crystal & space group & case & theory & result & lab value \\
\hline
RhPt3Si8 & Pm-3m & - & r2SCAN & magnetic moment 0.0 μB/atom & - \\
Y3Cu4W8O28(AsO4) & C2 & - & HSEsol & atomic volume 12 Å³/atom & - \\
(210)-oriented V2IrB2 surface & Pnnm & - & PBEsol & surface formation energy 3.5 J/m² & - \\
Ni4Cu3Si & I4/mmm & - & r2SCAN & magnetic moment 0.0 μB/atom & - \\
Ti4Sb3 & I-43d & - & r2SCAN & density 6.73 g/cm3; energy above the convex hull of competing phases 30 meV per atom; cohesive energy of the solid 4.30 eV/atom; DOS at the Fermi level 0.88 per eV per atom & - \\
(110)-oriented ZrNbN2 surface & P4/mmm & - & r2SCAN & electron work function 2.6 eV & - \\
(0001)-oriented CaLaNi2Si2 surface & P-3m1 & - & r2SCAN & adsorption energy of intact NH3 (r²SCAN) -0.79 eV & - \\
Ba2TeBr2 & Pnma & - & r2SCAN & calculated energy band gap 2.3 eV & - \\
LuScO2 & R-3m & - & r2SCAN & density 6.60 g/cm3; energy above the convex hull of competing phases 79 meV per atom; cohesive energy of the solid 6.65 eV/atom; DOS at the Fermi level 0.18 per eV per atom & - \\
Cu12Nb4Te15Se & R3m & - & HSEsol & ΔEf -0.4 eV/atom & - \\
Ba7ZnW8O32 & P1 & spin-unpolarized & B3LYP & calculated energy band gap 6.1 eV & - \\
(10-13)-oriented Pt3Be2 surface & P-3m1 & - & r2SCAN & electron work function 5.0 eV & - \\
(01-12)-oriented Zr4O surface & R-3 & - & PBEsol & surface formation energy 2.0 J/m² & - \\
TiSe2 & Fd-3m & - & r2SCAN & atomic volume 23 Å³/atom & TiSe2 (P-3m1): volume = 21.60 Å³/atom (diffraction) \\
Sr22Nb10O47 & P1 & - & r2SCAN & shear modulus 41 GPa; modulus of elasticity 107 GPa & - \\
Bi3InO6 & Cmc21 & - & HSE06 & calculated energy band gap 3.2 eV & - \\
Ti3Sn2O10 & Cmm2 & - & r2SCAN+rVV10 & ΔEf -2.8 eV/atom & - \\
Cs2Mn3S4 & Ibam & - & HSE06 & calculated energy band gap 3.4 eV & - \\
HfTi2C2 & R-3m & - & PBEsol & magnetic moment 0.0 μB/atom & - \\
(11-20)-oriented Ba4RuO6 surface & R-3c & - & r2SCAN & r2SCAN-calculated adsorption energy E_ads for NH3 -0.75 eV & - \\
Ti2Ni3Si & P63/mmc & - & r2SCAN & elongation of the Wulff shape 1; degree of flatness of the equilibrium particle shape 1.1; average surface energy γ_avg of the Wulff particle 2.35 J/m²; 5 nm particle formation energy -0.413 eV/atom; ECS sphericity 0.98 & - \\
Co2Sn13 & P-1 & - & r2SCAN+rVV10 & atomic volume 25 Å³/atom & - \\
Hf3AlO & Cmcm & - & RPBE & nitrogen adsorption energy calculated with the RPBE functional -2.40 eV & - \\
(103)-oriented Ta3Tc surface & P4/mmm & - & r2SCAN & surface formation energy 3.1 J/m² & - \\